Computed values

TASK run on Al6As5Sb (space group P3m1, no. 156) finished: theoretical min. direct gap = 1.898 eV
r2SCAN0+SOC run on Ba4SeS2Te (space group Pmmm, no. 47) finished: theoretical min. direct gap = 3.349 eV
r2SCAN run on zinc-blende AlAs (space group F-43m), +0.75% biaxial strain in the (110) plane finished: theoretical electronic band gap = 1.76 eV [observed: unstrained AlAs (F-43m): band gap = 2.16 eV (298 K)]
HSE06 run on Sr2BeN2 (space group I4/mmm, no. 139) finished: theoretical electronic band gap = 1.82 eV
HSE06 run on W2N (space group Pnnm, no. 58) finished: theoretical electronic band gap = 0.00 eV
HSE06 run on 9R-BaRuO3 (space group R-3m), +1.6% uniaxial strain along [0001] finished: cell volume per atom = 13.7 A^3/atom [observed: unstrained BaRuO3 (R-3m): volume = 13.78 Å³/atom (diffraction)]
DD-RSH-CAM run on Rb2NiF6 (space group Fm-3m, no. 225), lattice fixed to that of Cs2NiF6 finished: theoretical electronic band gap = 9.05 eV
r2SCAN+D3(BJ) run on WHfMo2S8 (space group P-6m2, no. 187) finished: lowest zone-centre optic mode frequency (negative when imaginary) = 15.89 cm⁻¹
PET-OMAD-S (machine-learned potential) run on WGe2 (space group I4/mmm, no. 139), +1.5% [100] uniaxial strain, lateral dimensions fixed (remark: without LO-TO splitting) finished: highest-frequency Γ mode without LO–TO splitting = 256 cm⁻¹
PBEsol run on NaAgLiSb (space group P6_3mc, no. 186), +1% (0001) biaxial strain finished: cell volume per atom = 21.7 A^3/atom
PBEsol run on ordered Si0.5Ge0.5 (space group R3, no. 146), under an applied pressure of 2.5 GPa finished: theoretical electronic band gap = 0.00 eV [observed: Si0.5Ge0.5 (alloy, amorphous): optical gap = 1.45 eV (film, hydrogenated a-Si,Ge:H, about 50 at.% Ge, glow discharge, Tauc plot)]
r2SCAN+rVV10 run on Co3RuGeSi3 (space group R3, no. 146) finished: enthalpy of formation = -0.41 eV per atom
PBEsol run on TiPtO4 (space group I4_1md, no. 109) finished: Debye temperature from elastic wave velocities = 484.3 K
LDA run on KNaSbH (space group P3m1, no. 156) finished: electron band mass = 0.20 m0
r2SCAN run on Ti3Ru2Cu (space group P4/mmm, no. 123) finished: lattice parameter a = 3.064 angstrom, c = 9.186 angstrom, ρ = 7.882 g cm⁻³, mean NN distance = 2.646 angstrom
r2SCAN+SOC run on YZnIn5 (space group P4/mmm, no. 123) finished: cell volume per atom = 24.2 A^3/atom
WC run on Ti2Si (space group P4/nmm) finished: average DOS within approximately ±0.2 eV of the Fermi level = 0.918 states/eV per atom
PET-OMAD-S (machine-learned potential) run on Al2SiSe (space group I-42d, no. 122) finished: cell volume per atom = 23.3 A^3/atom
B3LYP+SOC run on Cd2Sn2AsSb3 (space group C2), +3% uniaxial strain along [100], other dimensions held finished: strain energy Es = 6.293 meV per atom, uniaxial stress (tension positive) = 1.875 GPa
PBEsol run on LaAgN (space group P4/nmm, no. 129) finished: enthalpy of formation = -0.85 eV per atom
PBEsol run on IrAg7 (space group Fm-3m, no. 225), -1.5% (001) biaxial strain (remark: without LO-TO splitting) finished: highest-frequency Γ mode without LO–TO splitting = 200 cm⁻¹
PBEsol run on MgYSn2 (space group P4/mmm, no. 123), +1.5% shear, axes [001] and [110] finished: lowest zone-centre optic mode frequency (negative when imaginary) = 85.67 cm⁻¹
r2SCAN run on Mg5OTe4 (space group I-4m2) finished: cell volume per atom = 27.1 A^3/atom
r2SCAN run on Au2CdGeS3Se (space group Cm, no. 8) finished: direction-averaged hole mass mh (harmonic mean) = 0.454 m0
PBEsol run on Ti6AlIn2N3 (space group C2/m, no. 12) finished: average DOS within approximately ±0.4 eV of the Fermi level = 0.530 states/eV per atom, Hill-averaged shear modulus GH = 91.91 GPa, aggregate Young's modulus Y (VRH) = 229.8 GPa, highest Γ-point phonon frequency of the simulation cell = 615.2 cm⁻¹, ΔH_mix relative to Ti2InN (R-3m) and Ti2AlN (R-3m) = 3.505 meV per atom, Poisson's ratio (Hill) = 0.250
HSE06 run on BaSr4N2Se2 (space group C2/m, no. 12), lattice fixed to that of BaSr4N2S2 finished: theoretical electronic band gap = 1.59 eV
HSE06 run on LiGaSSe (space group I2_12_12_1, no. 24) (remark: doubtful: two programs disagree under PBEsol) finished: shortest Ga–neighbor distance in the first coordination shell = 2.299 angstrom
r2SCAN run on Na2H2ClF3 (space group Pm, no. 6), +1.5% (001) biaxial strain finished: lowest zone-centre optic mode frequency (negative when imaginary) = 63.34 cm⁻¹
PBEsol run on Cs2CoClF5 (space group I4mm, no. 107) (remark: doubtful) finished: Hill-averaged shear modulus GH = 6.93 GPa, aggregate Young's modulus Y (VRH) = 17.92 GPa, highest Γ-point phonon frequency of the simulation cell = 601.8 cm⁻¹, Poisson's ratio (Hill) = 0.293, longitudinal wave velocity of the polycrystalline aggregate = 2.418 km/s, polycrystalline shear wave velocity = 1.308 km/s
HSE06 run on ordered Sn0.5Ge0.5 (space group C2/m, no. 12), under an applied pressure of 8 GPa finished: theoretical electronic band gap = 0.58 eV
PBEsol run on YScCuIn (space group F-43m) finished: enthalpy of formation = -0.33 eV per atom
LDA run on In4BiSb2Se (space group I-42m), +2% biaxial strain in the (100) plane finished: cell volume per atom = 34.6 A^3/atom